Computed values

Calculations on SiSn in P2/c with PBE yield a computed band gap of 0.00 eV.
With PBEsol, we obtain for ordered AlIn0.5Ga0.5S3 in P-6m2 (with the lattice vectors of Sc2InGaS6) (remark: doubtful: the gap is so narrow that the bands may be crossed or inverted) a computed band gap of 0.06 eV.
Calculations on PbGeO2 in P4mm with GW (G0W0 from PBEsol) yield a computed band gap of 1.50 eV.
Calculations on Sc2BN3 in P-3m1 with LDA (VWN) yield a computed band gap of 0.00 eV.
With PBE, we obtain for CuTaTe3 in Amm2 a computed band gap of 0.00 eV.
Calculations on NaAuCl2 in P3m1 with PBE yield a computed band gap of 0.30 eV.
Calculations on TiTaNbC3 in P3m1 with WC yield a computed band gap of 0.00 eV.
With GLLB-SC, we obtain for a two-dimensional (2D) nanosheet of BaSn3O4 a computed band gap of 4.56 eV.
Calculations on TiHfCN in R3m with TPSS yield a computed band gap of 0.00 eV.
With GW (G0W0 from PBE), we obtain for TiO2 in P42/nmc a computed band gap of 3.84 eV. Experiment gives TiO2 (TiO2(B)) a band gap of 3.0 eV (n-type).
With GW (G0W0 from PBE), we obtain for HfPtS4 in P2/m (ε_[001] = -3%, uniaxial) a computed band gap of 1.36 eV.
With PBE, we obtain for YFe3AlSi in P63/mmc (on the lattice of YRu3AlSi) a computed band gap of 0.00 eV.
Calculations on trimanganese tellurate (Mn3TeO6) in R-3 (under biaxial strain of +1% in the (0001) plane) with PBE (remark: not the ground state) yield a computed band gap of 0.00 eV. When Mn3TeO6 (R-3) is measured, the optical gap is 2.6 eV (from a plot for an indirect gap, at room temperature, by diffuse reflectance, on a powder).
With MS2, we obtain for SnCdZn4O6 in R3 a computed band gap of 1.65 eV.
Calculations on ordered K0.5Li0.5NbO3 in R32 (under 12 GPa) with PBE yield a computed band gap of 2.16 eV.
Calculations on demicheleite-(Br) (bismuth thiobromide) (ε_[010] = +2.4%, uniaxial) with HSE06@PBE yield a computed band gap of 2.53 eV. Experiment gives unstrained BiSBr (Pnma) an optical gap of 1.96 eV (optical absorption).